Relaxed structures from a DFT study of Pd on Al's site in Y3Al5O12 (Ia-3d)

They can include metastable forms and reference structures, such as a clean host or a free molecule. Learned potentials proposed many of the starting structures, and made any amorphous part.

A periodic cell (Al19O48PdY12, charge -1, atomic moments summing to 1.9 μB), relaxed in r2SCAN with forces of up to 0.14 eV/Å left:
80
Lattice="6.0052 6.0052 -6.0052 6.0052 6.0052 6.0052 6.0052 -6.0052 -6.0052" pbc="T T T"
O 11.632 0.771 -10.002
Al 9.012 2.993 -9.01
Al 10.495 0.005 -8.93
O 13.248 2.418 -8.631
O 9.337 1.207 -8.357
Al 12.018 2.994 -7.518
O 8.431 3.377 -7.208
O 7.786 -0.406 -6.609
O 6.789 -4.006 -6.394
O 11.413 1.769 -6.404
O 12.612 4.204 -6.373
Al 9.011 -1.521 -6.005
Al 6.009 -0.009 -6.007
Y 8.998 1.48 -6.004
Al 9.092 4.478 -5.994
Y 15.014 4.501 -6.026
Pd 6.011 5.994 -6.007
Al 12.015 5.997 -6.007
O 6.656 1.745 -5.635
O 10.223 -0.376 -5.412
O 13.768 6.366 -5.36
O 8.019 5.61 -5.226
O 8.438 -2.633 -4.774
O 14.417 2.628 -4.787
O 9.663 3.317 -4.793
Y 6.032 -3.006 -4.514
Al 5.996 2.913 -4.484
Y 12.017 2.981 -4.511
O 12.386 0.638 -4.252
O 6.376 -0.603 -4.213
O 11.616 5.395 -4.229
O 8.647 1.21 -3.604
O 15.404 4.794 -3.585
O 9.391 7.23 -3.582
O 7.212 3.575 -3.389
O 13.234 8.4 -3.372
O 4.795 2.34 -3.325
Y 4.511 -0.012 -2.99
Al 7.524 -0.012 -3.004
Y 10.518 -0.03 -3.011
Al 3.007 2.994 -3.004
Al 9.013 2.993 -3.004
Y 7.511 6.016 -2.997
Al 10.501 5.999 -3.005
Y 13.509 5.999 -3.018
Al 9.013 8.999 -3.005
O 13.23 3.647 -2.681
O 4.792 -2.414 -2.639
O 10.813 2.411 -2.619
O 8.634 -1.243 -2.428
O 2.621 1.194 -2.423
O 9.379 4.777 -2.404
O 6.407 0.591 -1.78
O 5.641 5.35 -1.756
O 11.648 6.591 -1.795
Y 6.009 3.008 -1.494
Al 12.029 3.073 -1.523
Y 11.994 8.992 -1.499
O 8.362 2.669 -1.216
O 3.608 3.361 -1.22
O 9.587 8.621 -1.235
O 10.007 0.375 -0.782
O 4.257 -0.38 -0.649
O 7.802 6.365 -0.597
O 11.368 4.242 -0.373
Y 3.012 1.486 0.017
Al 8.934 1.509 -0.015
Y 9.026 4.507 -0.006
Al 6.01 5.997 -0.002
Al 9.014 7.51 -0.003
O 5.413 1.784 0.364
O 6.612 4.219 0.395
O 11.238 9.991 0.385
O 10.237 6.394 0.602
O 9.594 2.609 1.199
Al 6.007 2.994 1.509
O 8.688 4.779 2.347
O 4.777 3.57 2.621
Al 7.531 5.982 2.921
O 6.395 5.216 3.993

A periodic cell (Al19O48PdY12, charge +1), relaxed in r2SCAN with forces of up to 0.11 eV/Å left:
80
Lattice="6.0052 6.0052 -6.0052 6.0052 6.0052 6.0052 6.0052 -6.0052 -6.0052" pbc="T T T"
O 11.649 0.654 -10.159
Al 10.49 -0.018 -8.974
O 13.227 2.401 -8.636
O 9.373 1.215 -8.4
Al 12.008 2.997 -7.504
O 8.394 3.373 -7.224
O 7.79 -0.367 -6.615
O 6.659 -4.152 -6.373
O 11.405 1.785 -6.374
O 12.614 4.215 -6.375
Al 9.003 -1.495 -6.011
Y 9.004 1.497 -6.013
Al 9.045 4.482 -6.025
Y 14.956 4.483 -6.021
O 6.61 1.781 -5.639
O 10.222 -0.367 -5.405
O 7.86 5.641 -5.355
O 13.792 6.373 -5.402
O 8.407 -2.627 -4.792
O 14.405 2.628 -4.791
O 9.62 3.365 -4.793
Y 6.02 -2.942 -4.489
Al 6.024 2.967 -4.482
Y 12.007 3.001 -4.506
O 6.374 -0.601 -4.217
O 12.38 0.606 -4.226
O 11.644 5.398 -4.222
O 8.634 1.215 -3.614
O 15.385 4.788 -3.62
O 9.383 7.221 -3.607
O 4.792 2.392 -3.366
O 7.225 3.618 -3.375
O 13.228 8.398 -3.381
Y 10.492 -0.015 -3.064
Al 3.004 -3.003 -3.005
Y 4.505 0.005 -3.003
Al 7.503 0.004 -3
Al 3.004 3.003 -3.004
Al 9.01 3.003 -3.005
Al 10.514 6.001 -3.01
Y 13.508 6 -3.006
Y 7.531 6.019 -2.944
O 4.792 -2.394 -2.629
O 10.794 2.386 -2.634
O 13.227 3.614 -2.64
O 8.634 -1.215 -2.402
O 2.633 1.219 -2.388
O 9.385 4.789 -2.394
O 6.373 0.607 -1.786
O 5.64 5.401 -1.782
O 11.642 6.607 -1.792
Y 6.012 3.007 -1.5
Al 11.993 3.038 -1.526
Y 11.998 8.948 -1.525
O 8.398 2.639 -1.217
O 3.613 3.379 -1.216
O 9.611 8.634 -1.218
O 10.159 0.364 -0.654
O 4.227 -0.368 -0.607
O 7.797 6.374 -0.603
O 11.406 4.225 -0.37
Pd 0.002 -0.001 -0.002
Al 6.006 0.001 -0.001
Y 3.064 1.521 0.014
Al 8.974 1.524 0.016
Y 9.014 4.507 0.003
Al 6.007 6.005 -0.001
Al 12.011 6.005 -0.002
Al 9.015 7.504 0.003
O 5.405 1.791 0.365
O 6.614 4.221 0.366
O 11.36 10.156 0.363
O 10.227 6.373 0.606
O 9.625 2.632 1.216
Al 6.011 3.008 1.496
O 8.646 4.789 2.39
O 4.79 3.606 2.626
Al 3.004 3.003 3
Al 7.532 6.024 2.965
O 6.373 5.353 4.15

A periodic cell (Al19O48PdY12, charge +3), relaxed in r2SCAN with forces of up to 0.22 eV/Å left:
80
Lattice="6.0052 6.0052 -6.0052 6.0052 6.0052 6.0052 6.0052 -6.0052 -6.0052" pbc="T T T"
O 11.624 0.645 -10.187
Al 10.47 -0.024 -8.977
O 13.219 2.392 -8.638
O 9.37 1.224 -8.401
Al 12 3 -7.507
O 8.384 3.387 -7.234
O 7.787 -0.365 -6.626
O 6.65 -4.152 -6.377
O 11.395 1.785 -6.376
O 12.612 4.217 -6.383
Al 8.998 -1.494 -6.018
Al 12.007 0.005 -6.013
Y 8.998 1.499 -6.019
Al 9.043 4.489 -6.029
Y 14.947 4.488 -6.025
O 6.613 1.782 -5.643
O 10.22 -0.368 -5.405
O 7.839 5.643 -5.362
O 13.787 6.378 -5.412
O 8.403 -2.625 -4.796
O 14.396 2.629 -4.793
O 9.614 3.372 -4.796
Y 6.027 -2.927 -4.496
Al 6.026 2.972 -4.49
Y 12.002 3.011 -4.51
O 6.371 -0.602 -4.227
O 12.378 0.61 -4.228
O 11.638 5.4 -4.231
O 8.629 1.217 -3.623
O 15.372 4.787 -3.63
O 9.381 7.227 -3.613
O 4.789 2.396 -3.38
O 7.223 3.632 -3.384
O 13.223 8.4 -3.392
Y 10.484 -0.008 -3.069
Al 9.005 -2.997 -3.012
Y 4.507 0.01 -3.007
Al 7.496 0.004 -3.006
Al 9.006 3.007 -3.012
Al 15.011 3.007 -3.01
Y 7.532 6.019 -2.951
Al 10.514 6.008 -3.015
Y 13.5 6.003 -3.017
O 4.787 -2.386 -2.633
O 10.786 2.381 -2.635
O 13.223 3.619 -2.638
O 8.631 -1.212 -2.408
O 2.638 1.227 -2.391
O 9.383 4.795 -2.396
O 6.372 0.615 -1.791
O 5.634 5.406 -1.795
O 11.639 6.617 -1.795
Y 6.008 3.007 -1.507
Al 11.985 3.042 -1.53
Y 11.987 8.942 -1.528
O 8.397 2.642 -1.228
O 3.614 3.384 -1.225
O 9.61 8.641 -1.227
O 10.171 0.37 -0.657
O 4.224 -0.363 -0.611
O 7.791 6.385 -0.615
O 11.398 4.233 -0.379
Al 6.003 0.004 -0.008
Pd 12.011 0.003 -0.012
Y 3.058 1.524 0.005
Al 8.968 1.527 0.008
Y 9.013 4.515 -0.002
Al 12.007 6.01 -0.009
Al 9.013 7.512 -0.004
O 5.396 1.796 0.359
O 6.615 4.232 0.354
O 11.36 10.166 0.356
O 10.224 6.381 0.603
O 9.629 2.627 1.213
Al 6.01 3.014 1.482
O 8.639 4.79 2.378
O 4.79 3.618 2.614
Al 9.005 3.007 2.994
Al 7.538 6.037 2.958
O 6.386 5.363 4.164

A periodic cell (Al19O48PdY12, charge -3), relaxed in r2SCAN with forces of up to 0.30 eV/Å left:
80
Lattice="6.0052 6.0052 -6.0052 6.0052 6.0052 6.0052 6.0052 -6.0052 -6.0052" pbc="T T T"
O 11.596 0.779 -9.965
Al 10.488 -0.003 -8.919
O 13.244 2.41 -8.646
O 9.314 1.19 -8.341
Al 12.012 2.989 -7.545
O 8.432 3.372 -7.221
O 7.774 -0.422 -6.608
O 7.216 -3.582 -6.381
O 11.409 1.768 -6.423
O 12.6 4.196 -6.384
Al 9.002 -1.54 -6.006
Y 8.983 1.476 -6.006
Al 9.046 4.503 -6.011
Y 15.06 4.483 -5.988
Al 12.022 5.981 -6.015
O 6.655 1.739 -5.628
O 10.22 -0.365 -5.434
O 13.764 6.357 -5.339
O 8.027 5.647 -5.232
O 14.409 2.611 -4.773
O 9.617 3.32 -4.835
O 8.56 -2.573 -4.689
Y 5.996 -3.078 -4.567
Al 5.968 2.931 -4.501
Y 11.998 2.986 -4.529
O 6.367 -0.607 -4.22
O 12.378 0.647 -4.249
O 11.586 5.402 -4.237
O 8.637 1.197 -3.614
O 15.384 4.783 -3.555
O 9.397 7.237 -3.555
O 7.198 3.555 -3.394
O 13.225 8.379 -3.355
O 4.794 2.331 -3.322
Y 7.467 6.02 -3.099
Y 4.506 -0.02 -2.996
Al 7.522 -0.031 -3.008
Y 10.536 -0.047 -2.982
Al 2.987 2.982 -2.978
Al 8.989 3.006 -3.032
Al 10.48 5.986 -2.99
Y 13.487 5.99 -3.01
Al 9.013 9.005 -2.977
Al 14.996 8.998 -3.003
O 4.776 -2.417 -2.65
O 10.761 2.53 -2.72
O 13.197 3.655 -2.721
O 8.61 -1.259 -2.406
O 2.634 1.189 -2.433
O 9.326 4.791 -2.411
O 6.41 0.587 -1.781
O 5.648 5.331 -1.756
O 11.633 6.575 -1.789
Y 6.001 3.013 -1.496
Al 12.002 3.039 -1.522
Y 11.992 9.055 -1.457
O 8.354 2.666 -1.218
O 3.659 3.371 -1.222
O 9.565 8.61 -1.222
O 9.873 0.296 -0.846
O 4.264 -0.393 -0.67
O 7.787 6.361 -0.582
Pd 11.833 0.908 -0.492
O 11.308 4.257 -0.394
Al 8.937 1.501 -0.02
Y 9.016 4.506 -0.016
Al 6.003 5.997 -0.005
Al 12.001 5.984 -0.005
Al 8.996 7.502 0.005
Y 3.076 1.485 0.096
O 5.444 1.779 0.373
O 6.599 4.216 0.409
O 11.212 9.997 0.391
O 10.229 6.4 0.607
O 9.519 2.617 1.218
Al 6.01 2.994 1.536
O 8.684 4.793 2.344
O 4.787 3.553 2.655
Al 7.512 5.985 2.952
O 6.41 5.12 3.952

A periodic cell (Al19O48PdY12, charge -2, atomic moments summing to 1 μB), relaxed in r2SCAN with forces of up to 0.13 eV/Å left:
80
Lattice="6.0052 6.0052 -6.0052 6.0052 6.0052 6.0052 6.0052 -6.0052 -6.0052" pbc="T T T"
O 11.607 0.82 -9.977
Al 10.489 0.019 -8.93
O 13.232 2.439 -8.661
O 9.325 1.215 -8.354
Al 12.009 3.006 -7.543
O 8.435 3.388 -7.213
O 7.771 -0.416 -6.624
O 6.948 -3.746 -6.424
O 11.413 1.779 -6.423
O 12.595 4.213 -6.385
Pd 6.004 -5.99 -6.003
Al 9.001 -1.519 -6.013
Al 12.007 0.003 -6.013
Y 8.989 1.483 -6.011
Al 9.094 4.486 -5.998
Y 15.034 4.514 -6.034
O 6.699 1.726 -5.63
O 10.214 -0.361 -5.429
O 13.758 6.379 -5.356
O 8.048 5.614 -5.212
O 14.398 2.636 -4.79
O 9.664 3.315 -4.803
O 8.485 -2.6 -4.745
Y 6.032 -3.023 -4.555
Al 5.973 2.864 -4.48
Y 12.014 2.992 -4.527
O 12.369 0.657 -4.256
O 6.372 -0.598 -4.219
O 11.594 5.415 -4.242
O 8.65 1.219 -3.599
O 15.403 4.808 -3.582
O 9.381 7.245 -3.593
O 7.195 3.562 -3.403
O 13.235 8.41 -3.377
O 4.793 2.313 -3.287
Al 9.006 -2.998 -3.011
Y 4.507 -0.006 -2.989
Al 7.523 -0.006 -3.009
Y 10.524 -0.017 -2.978
Al 9.005 3.006 -3.011
Al 15.01 3.008 -3.011
Y 7.492 6.032 -3.041
Al 10.486 6.018 -3.013
Y 13.498 6.024 -3.033
O 13.217 3.706 -2.738
O 4.776 -2.396 -2.65
O 10.816 2.451 -2.617
O 8.63 -1.23 -2.428
O 2.609 1.207 -2.44
O 9.359 4.792 -2.421
O 6.413 0.597 -1.78
O 5.643 5.355 -1.765
O 11.635 6.611 -1.802
Y 5.996 3.022 -1.492
Al 12.037 3.156 -1.544
Y 11.982 9.032 -1.473
O 9.528 8.614 -1.275
O 8.347 2.695 -1.22
O 3.613 3.379 -1.234
O 9.967 0.396 -0.807
O 4.253 -0.369 -0.669
O 7.794 6.377 -0.594
O 11.307 4.287 -0.389
Al 6.002 0.003 -0.008
Y 2.981 1.498 0.013
Al 8.918 1.525 -0.025
Y 9.016 4.53 -0.014
Al 12.007 6.009 -0.008
Al 9.009 7.532 -0.009
O 5.414 1.8 0.362
O 6.599 4.234 0.4
O 11.075 9.773 0.394
O 10.237 6.428 0.605
O 9.576 2.625 1.19
Al 6.001 3.008 1.518
O 8.684 4.797 2.334
O 4.781 3.58 2.638
Al 7.521 5.995 2.914
Al 9.005 3.007 2.993
O 6.403 5.204 3.97

A periodic cell (Al19O48PdY12, atomic moments summing to 0.9 μB), relaxed in r2SCAN with forces of up to 0.12 eV/Å left:
80
Lattice="6.0052 6.0052 -6.0052 6.0052 6.0052 6.0052 6.0052 -6.0052 -6.0052" pbc="T T T"
O 11.641 0.766 -9.99
Al 9.013 2.993 -9.01
Al 10.491 0.002 -8.923
O 13.259 2.428 -8.614
O 9.336 1.208 -8.36
Al 12.016 2.996 -7.508
O 8.412 3.372 -7.22
O 7.789 -0.389 -6.608
O 6.691 -4.135 -6.38
O 11.405 1.774 -6.395
O 12.614 4.209 -6.37
Al 9.006 -1.513 -6.004
Al 6.009 -0.009 -6.007
Y 8.998 1.486 -6.005
Al 9.051 4.479 -6.014
Y 14.99 4.488 -6.02
Pd 6.011 5.994 -6.008
Al 12.015 5.996 -6.007
O 6.624 1.771 -5.643
O 10.222 -0.378 -5.401
O 13.793 6.362 -5.392
O 7.888 5.621 -5.319
O 8.406 -2.641 -4.79
O 14.422 2.631 -4.794
O 9.634 3.349 -4.794
Y 6.022 -2.992 -4.482
Al 6.016 2.954 -4.486
Y 12.014 2.987 -4.511
O 12.394 0.637 -4.261
O 6.379 -0.603 -4.214
O 11.635 5.395 -4.225
O 8.641 1.213 -3.611
O 15.4 4.794 -3.594
O 9.375 7.208 -3.603
O 4.795 2.373 -3.355
O 7.22 3.598 -3.375
O 13.233 8.39 -3.383
Y 10.521 -0.038 -3.051
Y 4.513 -0.006 -3.001
Al 7.518 -0.005 -3.002
Al 3.007 2.994 -3.004
Al 9.013 2.994 -3.004
Y 7.507 6.024 -2.957
Al 10.506 5.992 -3.007
Y 13.507 5.993 -3.008
Al 9.013 8.999 -3.005
O 13.229 3.614 -2.651
O 4.793 -2.405 -2.627
O 10.805 2.387 -2.633
O 8.649 -1.22 -2.406
O 2.625 1.194 -2.414
O 9.384 4.774 -2.397
O 6.388 0.592 -1.784
O 11.644 6.59 -1.793
O 5.633 5.351 -1.747
Y 6.012 3.002 -1.494
Al 12.008 3.033 -1.52
Y 12.004 8.978 -1.531
O 8.392 2.636 -1.216
O 3.604 3.357 -1.214
O 9.619 8.629 -1.219
O 10.138 0.365 -0.689
O 4.233 -0.376 -0.618
O 7.803 6.367 -0.607
O 11.4 4.216 -0.365
Y 3.036 1.499 0.012
Al 8.975 1.507 0.005
Y 9.026 4.501 -0.005
Al 6.01 5.996 -0.001
Al 9.019 7.502 -0.004
O 5.41 1.779 0.361
O 6.621 4.214 0.387
O 11.335 10.12 0.371
O 10.235 6.378 0.6
O 9.614 2.615 1.211
Al 6.01 2.991 1.498
O 8.69 4.778 2.35
O 4.765 3.56 2.603
Al 7.536 5.985 2.914
O 6.386 5.22 3.981

A periodic cell (Al19O48PdY12, charge +2, atomic moments summing to 0.9 μB), relaxed in r2SCAN with forces of up to 0.14 eV/Å left:
80
Lattice="6.0052 6.0052 -6.0052 6.0052 6.0052 6.0052 6.0052 -6.0052 -6.0052" pbc="T T T"
O 11.629 0.641 -10.181
Al 10.474 -0.026 -8.97
O 13.223 2.391 -8.633
O 9.374 1.221 -8.396
Al 12.005 2.995 -7.499
O 8.384 3.383 -7.227
O 7.792 -0.365 -6.616
O 6.655 -4.152 -6.367
O 11.404 1.78 -6.367
O 12.612 4.213 -6.373
Al 9 -1.498 -6.013
Al 6.006 0 -6.007
Y 9.004 1.495 -6.011
Al 9.05 4.481 -6.023
Y 14.944 4.477 -6.017
O 6.613 1.78 -5.636
O 10.223 -0.372 -5.401
O 7.849 5.641 -5.362
O 13.795 6.371 -5.404
O 8.406 -2.627 -4.789
O 14.402 2.624 -4.79
O 9.618 3.364 -4.791
Y 6.032 -2.921 -4.486
Al 6.027 2.968 -4.481
Y 12.007 3.007 -4.501
O 6.374 -0.602 -4.218
O 12.38 0.6 -4.217
O 11.647 5.399 -4.223
O 8.63 1.213 -3.616
O 15.38 4.784 -3.625
O 9.383 7.221 -3.61
O 4.793 2.394 -3.369
O 7.228 3.627 -3.378
O 13.228 8.398 -3.384
Y 10.48 -0.008 -3.068
Al 3.004 -3.003 -3.004
Y 4.506 0.011 -3
Al 7.5 0 -2.996
Al 3.004 3.003 -3.004
Al 9.009 3.003 -3.004
Al 10.518 6.005 -3.012
Y 13.508 5.994 -3.008
Y 7.541 6.013 -2.94
O 4.791 -2.393 -2.627
O 10.79 2.378 -2.63
O 13.227 3.612 -2.638
O 8.636 -1.216 -2.399
O 2.638 1.222 -2.383
O 9.389 4.792 -2.392
O 6.37 0.606 -1.786
O 5.64 5.407 -1.791
O 11.643 6.609 -1.79
Y 6.012 3 -1.504
Al 11.991 3.039 -1.528
Y 11.987 8.926 -1.527
O 8.401 2.64 -1.217
O 3.617 3.383 -1.218
O 9.612 8.633 -1.22
O 4.224 -0.367 -0.605
O 10.17 0.364 -0.647
O 7.795 6.38 -0.607
O 11.405 4.226 -0.372
Pd 0.002 0.001 -0.003
Al 6.006 0 -0.001
Y 3.075 1.529 0.008
Al 8.969 1.524 0.014
Y 9.014 4.511 0.001
Al 6.007 6.006 -0.001
Al 9.019 7.504 0.004
O 5.407 1.792 0.364
O 6.615 4.226 0.36
O 11.365 10.158 0.357
O 10.226 6.371 0.608
O 9.634 2.622 1.218
Al 6.013 3.01 1.49
O 8.644 4.784 2.386
O 4.795 3.615 2.624
Al 3.004 3.002 3.001
Al 7.546 6.032 2.961
O 6.391 5.364 4.171

A periodic cell (Al19O48PdY12, charge -1), relaxed in r2SCAN with forces of up to 0.42 eV/Å left:
80
Lattice="6.0052 6.0052 -6.0052 6.0052 6.0052 6.0052 6.0052 -6.0052 -6.0052" pbc="T T T"
O 11.637 0.59 -10.223
Al 10.5 0.002 -9.007
O 13.143 2.47 -8.634
O 9.379 1.228 -8.415
Al 11.944 3.004 -7.511
O 8.412 3.376 -7.225
O 7.841 -0.366 -6.587
O 12.685 4.182 -6.466
O 6.594 -4.212 -6.356
O 11.403 1.776 -6.371
Al 12.09 5.91 -6.052
Al 9.043 -1.493 -6.004
Al 6.044 0.05 -5.999
Y 9.01 1.51 -6.01
Al 9.03 4.505 -6.009
Y 15.018 4.525 -5.964
O 6.678 1.822 -5.539
O 13.826 6.424 -5.473
O 10.239 -0.359 -5.383
O 7.778 5.606 -5.436
O 8.334 -2.537 -4.804
O 14.427 2.618 -4.778
O 9.636 3.36 -4.812
Y 6.001 -2.99 -4.498
Y 12.093 2.929 -4.494
Al 6.003 3.034 -4.484
O 11.988 5.102 -4.338
O 6.364 -0.563 -4.191
O 12.394 0.555 -4.228
Pd 10.475 6.206 -3.729
O 8.992 7.424 -3.664
O 8.663 1.246 -3.594
O 15.383 4.779 -3.583
O 4.798 2.406 -3.353
O 13.24 8.444 -3.372
O 7.206 3.623 -3.341
Al 8.917 -2.903 -2.978
Y 4.493 0.001 -3.007
Y 10.518 0.008 -2.993
Al 7.509 0.057 -3.004
Al 3.021 2.999 -2.978
Al 9.055 3.047 -3.034
Y 7.521 5.996 -2.975
Y 13.447 6.009 -2.937
O 4.749 -2.378 -2.643
O 10.832 2.399 -2.639
O 13.291 3.556 -2.56
O 9.385 4.826 -2.477
O 8.629 -1.152 -2.387
O 2.639 1.201 -2.392
O 6.374 0.663 -1.77
O 5.618 5.395 -1.775
O 11.845 6.769 -1.671
Y 6.039 2.995 -1.51
Al 12.021 3.022 -1.491
Y 11.995 8.951 -1.479
O 8.448 2.675 -1.241
O 3.682 3.334 -1.161
O 9.557 8.682 -1.218
O 4.252 -0.394 -0.645
O 10.242 0.375 -0.613
O 7.79 6.349 -0.585
O 11.427 4.249 -0.366
Y 9.1 4.535 -0.063
Y 2.92 1.508 0.019
Al 9.045 1.531 -0.028
Al 5.995 5.977 0.002
Al 9.009 7.513 -0.024
Al 12.009 12.002 0
O 6.547 4.135 0.357
O 11.384 10.219 0.373
O 10.242 6.415 0.596
O 5.308 1.579 0.66
O 9.631 2.66 1.19
Al 5.971 2.981 1.558
O 8.646 4.803 2.364
O 4.748 3.619 2.652
Al 8.993 3.014 2.987
Al 7.514 5.989 3.005
O 6.375 5.417 4.216

A periodic cell (Al19O48PdY12, charge +1), relaxed in r2SCAN with forces of up to 0.27 eV/Å left:
80
Lattice="6.0052 6.0052 -6.0052 6.0052 6.0052 6.0052 6.0052 -6.0052 -6.0052" pbc="T T T"
O 11.617 0.587 -10.242
Al 10.499 -0.003 -9.01
Al 9.011 2.993 -9.009
O 13.185 2.445 -8.598
O 9.378 1.21 -8.405
Al 11.968 3.033 -7.476
O 8.423 3.356 -7.219
O 7.86 -0.377 -6.551
O 6.581 -4.228 -6.405
O 11.395 1.792 -6.36
O 12.548 4.254 -6.302
Al 9.059 -1.511 -6.003
Y 9.028 1.477 -6.008
Al 8.999 4.498 -5.991
Y 14.969 4.546 -5.996
Al 6.091 -0.025 -5.895
O 6.674 1.806 -5.573
O 7.714 5.563 -5.461
O 10.261 -0.39 -5.362
O 13.791 6.383 -5.402
O 14.467 2.65 -4.893
O 8.346 -2.591 -4.823
O 9.611 3.366 -4.774
Y 5.985 -3.026 -4.503
Al 6.003 3.019 -4.494
Y 11.977 2.981 -4.48
O 6.392 -0.625 -4.157
O 12.372 0.631 -4.209
O 11.59 5.491 -4.121
O 9.028 7.273 -3.901
O 8.656 1.179 -3.566
O 15.39 4.783 -3.634
O 4.803 2.403 -3.363
O 7.235 3.626 -3.358
O 13.231 8.401 -3.386
Al 8.918 -2.994 -3.092
Y 4.506 -0.006 -2.995
Al 7.521 -0.023 -2.952
Y 10.518 -0.017 -3.006
Al 9.013 2.968 -3.029
Y 7.448 5.978 -3.023
Y 13.545 5.971 -2.997
Pd 10.457 6.532 -2.806
O 13.238 3.594 -2.67
O 4.769 -2.386 -2.628
O 10.784 2.425 -2.623
O 2.629 1.223 -2.462
O 9.368 4.926 -2.368
O 8.652 -1.273 -2.338
O 6.382 0.61 -1.763
O 5.61 5.397 -1.781
O 11.953 6.615 -1.627
Y 5.992 3.015 -1.491
Al 12.011 3.037 -1.506
O 9.698 8.174 -1.489
Y 12.128 9.04 -1.478
O 8.438 2.696 -1.231
O 3.611 3.371 -1.237
O 4.185 -0.354 -0.603
O 10.2 0.367 -0.621
O 7.769 6.334 -0.572
O 11.434 4.231 -0.344
Y 2.903 1.496 -0.114
Al 5.95 0.048 0.011
Al 11.98 -0.012 -0.021
Al 9.008 1.521 -0.015
Al 6.01 6.001 0.009
Al 9.019 7.431 -0.015
Y 9.019 4.508 0.056
O 11.324 10.175 0.329
O 5.371 1.795 0.371
O 6.608 4.211 0.381
O 10.26 6.358 0.628
O 9.613 2.623 1.218
Al 6.007 2.993 1.494
O 8.635 4.784 2.398
O 4.764 3.504 2.643
Al 7.503 6.002 2.982
Al 9.03 9.008 2.968
O 6.363 5.383 4.19

A periodic cell (Al19O48PdY12, charge +1, atomic moments summing to 1.9 μB), relaxed in r2SCAN with forces of up to 0.26 eV/Å left:
80
Lattice="6.0052 6.0052 -6.0052 6.0052 6.0052 6.0052 6.0052 -6.0052 -6.0052" pbc="T T T"
Al 12.007 0.002 -12.002
O 11.641 0.605 -10.214
Al 10.509 -0.003 -9.006
O 13.193 2.45 -8.639
O 9.393 1.219 -8.398
Al 11.978 3.005 -7.503
O 8.407 3.377 -7.217
O 7.792 -0.364 -6.613
O 6.597 -4.213 -6.37
O 11.407 1.767 -6.382
O 12.642 4.202 -6.398
Al 9.016 -1.497 -6.009
Al 6.003 -0.008 -5.979
Y 9.012 1.502 -6.009
Al 9.011 4.5 -6.001
Y 15.026 4.511 -5.978
O 6.605 1.785 -5.64
O 10.221 -0.367 -5.397
O 7.798 5.633 -5.389
O 13.808 6.396 -5.431
O 8.384 -2.605 -4.795
O 14.423 2.612 -4.787
O 9.629 3.375 -4.793
Y 5.996 -3.002 -4.502
Y 12.081 2.893 -4.506
Al 5.997 2.996 -4.5
O 11.878 5.173 -4.263
O 6.364 -0.593 -4.204
O 12.386 0.564 -4.224
O 8.641 1.221 -3.626
O 15.389 4.784 -3.603
O 9.115 7.354 -3.568
O 4.791 2.389 -3.362
O 7.212 3.592 -3.357
Pd 10.513 6.128 -3.367
O 13.235 8.413 -3.356
Al 8.953 -2.883 -2.967
Y 4.488 -0.004 -3.013
Al 7.5 0.031 -3.01
Y 10.515 0.009 -2.99
Al 3.014 2.995 -2.999
Al 9.022 2.974 -3.037
Y 7.443 5.966 -2.975
Y 13.567 6.001 -2.959
O 4.77 -2.381 -2.628
O 10.812 2.388 -2.649
O 13.262 3.579 -2.603
O 8.63 -1.159 -2.378
O 2.633 1.2 -2.388
O 9.353 4.782 -2.428
O 6.366 0.64 -1.788
O 5.617 5.373 -1.782
O 11.717 6.69 -1.786
Y 6.011 2.983 -1.494
Al 12.007 3.015 -1.504
Y 12.019 9.051 -1.486
O 8.435 2.66 -1.234
O 3.639 3.357 -1.199
O 9.596 8.669 -1.218
O 4.237 -0.366 -0.559
O 10.235 0.371 -0.601
O 7.787 6.354 -0.613
O 11.4 4.233 -0.375
Al 6.065 -0.033 -0.065
Y 2.922 1.515 -0.064
Al 9.03 1.515 -0.013
Y 9.021 4.51 0.025
Al 5.993 5.976 -0.002
Al 9.008 7.504 -0.028
O 6.585 4.172 0.361
O 11.408 10.231 0.389
O 5.35 1.669 0.548
O 10.225 6.381 0.592
O 9.618 2.636 1.217
Al 6 2.997 1.537
O 8.639 4.79 2.385
O 4.77 3.611 2.648
Al 9.005 3.006 3.004
Al 7.508 5.989 3.007
O 6.379 5.403 4.227
